First-principles data

At the PBEsol level, TiTa [Cmmm] shows a density of 11.14 g/cm³, a mean distance to the nearest neighbour of 2.802 Å, a lattice constant a of 3.229 Å, a lattice constant b of 4.581 Å, a lattice constant c of 4.611 Å and a shortest distance from Ti to another atom of 2.802 Å.
At the r²SCAN+D3(BJ) level, Sn₂CS₂ [I4/mmm] shows a density of 5.792 g/cm³, a mean distance to the nearest neighbour of 2.392 Å, a lattice constant a of 4.775 Å, a lattice constant c of 7.885 Å and a mean distance from the Sn site to its 2 nearest neighbours of 2.388 Å.
At the PBE level, BAlN₂ [P-4m2] shows a density of 3.336 g/cm³, a mean distance to the nearest neighbour of 1.702 Å, a lattice constant a of 2.812 Å, a lattice constant c of 4.142 Å and a mean distance from the B site to its 4 nearest neighbours of 1.653 Å.
According to PBEsol, ZrHf₂N₄ [R3m] has a density of 9.097 g/cm³, a mean distance to the nearest neighbour of 2.109 Å, a lattice constant a of 6.378 Å, a lattice constant c of 15.68 Å and a mean distance from the Hf site to its first shell of neighbours of 2.169 Å.
According to LDA, In₂Se [Pn-3m] has a density of 3.783 g/cm³, a mean distance to the nearest neighbour of 2.802 Å, a lattice constant a of 6.471 Å and a mean distance from the In site to its 2 nearest neighbours of 2.802 Å. As measured, In2Se (phase not stated) has a density of 6.17 g/cm³.
According to PBEsol, SnSi3O8 [P3m1] has a density of 2.344 g/cm³, a mean distance to the nearest neighbour of 1.634 Å, a lattice constant a of 5.440 Å, a lattice constant c of 9.150 Å and a mean distance from the Sn site to its 4 nearest neighbours of 1.881 Å.
According to PBE+D3(BJ), GaSbS₃ [C2/m] has a density of 4.189 g/cm³, a mean distance to the nearest neighbour of 2.404 Å, a lattice constant a of 14.44 Å, a lattice constant b of 3.507 Å, a lattice constant c of 10.05 Å and a β of the conventional cell of 116.3 °.
At the PBE level, GaTiTaO6 [P42nm] shows a density of 6.592 g/cm³, a mean distance to the nearest neighbour of 1.983 Å, a lattice constant a of 4.682 Å, a lattice constant c of 9.065 Å and a mean distance from the Ga site to its 6 nearest neighbours of 2.017 Å.
At the r²SCAN level, Al₂InGaS₆ [P-6m2] shows a density of 3.483 g/cm³, a mean distance to the nearest neighbour of 2.443 Å, a lattice constant a of 3.932 Å, a lattice constant c of 15.35 Å and a mean distance from the Al site to its 6 nearest neighbours of 2.562 Å.
At the PBE level, Cs₂PtC₂ [P-3m1] shows a density of 5.341 g/cm³, a mean distance to the nearest neighbour of 2.257 Å, a lattice constant a of 5.765 Å, a lattice constant c of 5.238 Å and a mean distance from the Cs site to its 3 nearest neighbours of 3.374 Å. Measurements on it find a = 5.63, c = 5.229 Å (diffraction).
According to PBE, rock-salt NaF [Fm-3m] has a density of 2.692 g/cm³, a mean distance to the nearest neighbour of 2.348 Å, a lattice constant a of 4.697 Å and a mean distance from the Na site to its 6 nearest neighbours of 2.348 Å. Experimentally, it has a density of 2.79 g/cm³ (villiaumite, cubic) and a = 4.62 Å (cubic).
According to PBE, CuCoNiAl [F-43m] (remark: not the ground state) has a density of 7.368 g/cm³, a mean distance to the nearest neighbour of 2.479 Å, a lattice constant a of 5.725 Å and a mean distance from the Cu site to its 8 nearest neighbours of 2.479 Å.
According to PBE, Be₂Cd₂SeTe₃ [R3m] has a density of 5.301 g/cm³, a mean distance to the nearest neighbour of 2.481 Å, a lattice constant a of 4.249 Å, a lattice constant c of 42.35 Å and a mean distance from the Be site to its 4 nearest neighbours of 2.502 Å.
According to r²SCAN, Al4PSb3 [Pmm2] has a density of 3.877 g/cm³, a mean distance to the nearest neighbour of 2.531 Å, a lattice constant a of 4.243 Å, a lattice constant b of 8.507 Å, a lattice constant c of 5.983 Å and a mean distance from the Al site to its 4 nearest neighbours of 2.602 Å.
At the r²SCAN level, CaMgNH [Imma] shows a density of 2.443 g/cm³ and a mean distance to the nearest neighbour of 2.154 Å.
According to PBE+D3(BJ), WReS₃Se [P3m1] has a density of 8.422 g/cm³, a mean distance to the nearest neighbour of 2.420 Å, a lattice constant a of 3.211 Å, a lattice constant c of 12.04 Å and a mean distance from the W site to its 6 nearest neighbours of 2.472 Å.
At the r²SCAN level, Pb₂BiTaO₆ [P4/mmm] shows a density of 9.798 g/cm³, a mean distance to the nearest neighbour of 2.229 Å, a lattice constant a of 4.236 Å, a lattice constant c of 8.504 Å and a mean distance from the Pb site to its 12 nearest neighbours of 3.003 Å.
According to r²SCAN, CsCl-type SnTe has a density of 6.964 g/cm³, a mean distance to the nearest neighbour of 3.366 Å, a lattice constant a of 3.887 Å and a shortest distance from Sn to another atom of 3.366 Å. Measurements on SnTe (rock salt, Fm-3m) find a density of 6.383 g/cm³ (300 K).
According to PBEsol, Ru₃Pt [Immm] has a density of 14.46 g/cm³, a mean distance to the nearest neighbour of 2.557 Å, a lattice constant a of 2.670 Å, a lattice constant b of 4.531 Å, a lattice constant c of 9.458 Å and a mean distance from the Pt site to its 14 nearest neighbours of 2.855 Å.
At the PBE level, Ba₃SrO₂Br₄ [Cm] shows a density of 4.416 g/cm³, a mean distance to the nearest neighbour of 2.788 Å, a lattice constant a of 14.68 Å, a lattice constant b of 6.656 Å, a lattice constant c of 7.494 Å and a β of the conventional cell of 119.1 °.
At the PBEsol level, tetragonal LaOF [P4/nmm] shows a density of 6.208 g/cm³, a mean distance to the nearest neighbour of 2.363 Å, a lattice constant a of 3.947 Å, a lattice constant c of 5.971 Å and a mean distance from the F site to its 13 nearest neighbours of 2.994 Å. Experimentally, it has a = 4.091, c = 5.852 Å (γ, PbFCl type). Experimentally, LaOF (phase not stated) has a density of 6.02 g/cm³.
At the PBEsol level, Sc₂PdO₃S [P-6m2] shows a density of 4.581 g/cm³, a mean distance to the nearest neighbour of 2.106 Å, a lattice constant a of 3.386 Å, a lattice constant c of 10.09 Å and a mean distance from the Pd site to its 3 nearest neighbours of 1.955 Å.
According to r²SCAN, BaSrZrNbO₆ [F-43m] has a density of 5.981 g/cm³, a mean distance to the nearest neighbour of 2.209 Å, a lattice constant a of 8.247 Å and a mean distance from the Zr site to its 6 nearest neighbours of 2.101 Å.
At the PBE level, Cd₅S₃Se₂ [R3m] shows a density of 4.907 g/cm³, a mean distance to the nearest neighbour of 2.593 Å, a lattice constant a of 4.273 Å, a lattice constant c of 52.40 Å and a mean distance from the Cd site to its 4 nearest neighbours of 2.619 Å.